Computed values

DFT-PBEsol predicts that a (11-20) slab of ordered Hf2In0.5Ga0.5N in No. 187 (thickness t = 6.4 Å) has a density of states N(E) averaged over approximately E_F ± 0.2 eV of 0.503 states/eV per atom.

MACE-MPA-0 (machine-learned potential) gives the (100) surface of GaAl2As3 in Cmc21 (12.0 Å film) a surface energy σ of 0.61 J/m^2.

MACE-MPA-0 (machine-learned potential) gives a neutral vacant Mo site (next to 3 S and 3 Se) in TaMoS3Se in No. 156 (pure-element reservoirs, 36-atom supercell) (remark: doubtful: it includes the strain energy of another functional's geometry) an E_f of 4.32 eV.

DFT (r2SCAN) predicts that the (001) surface of Rh4Pt in I4/m (7.6 Å film) has a density of states N(E) averaged over approximately E_F ± 0.2 eV of 1.767 states/eV per atom.

DFT (r2SCAN) gives the (100) surface of BaCuAs in I41md (4.4 Å film) a conduction band minimum below the vacuum level of 1.21 eV.

optPBE-vdW gives a neutral Cu-on-Co antisite in CoNi3Cu4 in No. 35 (32 atoms per supercell) a density of states N(E) averaged over approximately E_F ± 0.4 eV of 1.044 states/eV per atom, a spin polarization around the Fermi energy of -41.93 %, a total magnetization of the cell of 7.787 μ_B and a maximum local spin moment of 1.554 μ_B.

DFT (r2SCAN) predicts that HfNbTi2C4 in No. 2 has a density of states N(E) averaged over approximately E_F ± 0.4 eV of 0.221 states/eV per atom.

HSE12+SOC gives a (11-20) slab of Li4SrBi2 in No. 166 (thickness t = 9.5 Å) a theoretical smallest valence-to-conduction band gap at the same k-point of 0.887 eV.

HISS predicts that O substituting for N (next to 3 Hf and 3 Zr) in Hf2Zr2VN5 in No. 166 (on 1 of 20 sublattice sites) has a total magnetization of the cell of 10.07 μ_B and a maximum local spin moment of 2.233 μ_B.

WC predicts that Zr substituting for Sc (site 1 of 2) in ordered YSc1.5Ga0.5N3 in No. 12 (doped with 16.7% zirconium) has a theoretical largest spacing between adjacent energy levels near the Fermi level of 0.316 eV and a theoretical HOMO-LUMO gap of 0.000 eV.

hybrid DFT (HSE06) gives Ce substituting for Y (site 3 of 4) in Ba3Y4O9 in R3 (1 in 8) a theoretical largest spacing between adjacent energy levels near the Fermi level of 2.833 eV, a theoretical HOMO-LUMO gap of 1.877 eV, a total magnetization of the cell of 1 μ_B and a maximum local spin moment of 0.879 μ_B. Experiment gives undoped Ba3Y4O9 (R3) a band gap of 5.59 eV (powder, diffuse reflectance).

optB88-vdW gives Ir substituting for Hf in tetragonal HfO2 (on 1 of 8 sublattice sites) a total magnetization of the cell of 1 μ_B and a maximum local spin moment of 0.660 μ_B.

DFT (r2SCAN) gives SrPtIn in No. 189 a formation enthalpy of -0.85 eV/atom.

vdW-DF3-opt2 predicts that a (100) slab of Ta3W3Mo2 in No. 71 (thickness t = 8.0 Å) has a density of states N(E) averaged over approximately E_F ± 0.2 eV of 1.027 states/eV per atom.

DFT-PBEsol predicts that Ni3Au2CuSn6 in P-3m1 has a theoretical band gap E_g of 0.00 eV.

r2SCAN+D4 predicts that the (110) surface of Sr2AgBi in Fm-3m (14.0 Å film) has a work function of 2.93 eV.

hybrid DFT (HSE06) predicts that the (11-20) surface of BaHfP2 in R-3m (7.8 Å film) has a theoretical smallest valence-to-conduction band gap at the same k-point of 0.880 eV.

DFT-PBEsol predicts that Cl substituting for S in MnS in No. 36 (on 1 of 16 sublattice sites) has a substitution energy of 0.86 eV.

PET-OMat-S (machine-learned potential) predicts that Mg substituting for Zn in Ir3ZnGa2 in No. 123 (on 1 of 4 sublattice sites) has a substitution energy of -0.59 eV.

DFT (r2SCAN) predicts that a (101) slab of BeAg2I4 in No. 121 (thickness t = 11.2 Å) has a surface energy σ of 0.11 J/m^2.

MACE-MPA-0 (machine-learned potential) predicts that a (100) slab of CrPtNi3 in No. 12 (thickness t = 19.0 Å) has a surface energy σ of 2.32 J/m^2.

DFT-PBEsol gives Pb8SeSTe6 in P-1 (remark: doubtful: the result may have an error that comes from the set-up or the analysis) a harmonic average of the effective mass of holes over crystal directions of 0.099 mₑ.

DFT (r2SCAN) predicts that Sc2Ag2SnS6 in No. 12 has a theoretical band gap E_g of 0.89 eV.

DFT (r2SCAN) gives the neutral F interstitial in Mg2CdZn4O7 in No. 8 (28 atoms per supercell) a maximum change in position of a host atom of 0.254 Å.

r2SCAN+SOC predicts that a (010) slab of Au2GaTe3 in No. 9 (thickness t = 6.6 Å) has a work function of 5.24 eV.

DFT (r2SCAN) predicts that TiVAs in No. 129 has a density of states N(E) averaged over approximately E_F ± 0.2 eV of 0.744 states/eV per atom.

rVV10 gives Hf2SiAsTe2 in No. 115 an average volume per atom of 24.0 Å³/atom.

DFT-PBEsol predicts that SrNiCuSi in No. 187 has a theoretical band gap E_g of 0.00 eV.

r2SCAN+D3(BJ) predicts that HfPt3Pd4 in No. 71 has a formation enthalpy of -0.59 eV/atom.

AM05 predicts that Mg6SSe5 in No. 12 has a harmonic average of the effective mass of holes over crystal directions of 0.371 mₑ.

DFT (r2SCAN) gives a (001) slab of K2CdGeSe4 in No. 121 (thickness t = 16.9 Å) an ionisation energy of 5.52 eV.

DFT-PBEsol predicts that MgNi2Al in No. 123 has a density of states N(E) averaged over approximately E_F ± 0.2 eV of 0.527 states/eV per atom, an average Fermi velocity of 4.949 10⁵ m/s, a G_H of 53.61 GPa, an E_VRH of 140.3 GPa, a C11 of 161.7 GPa and a C12 of 101.3 GPa.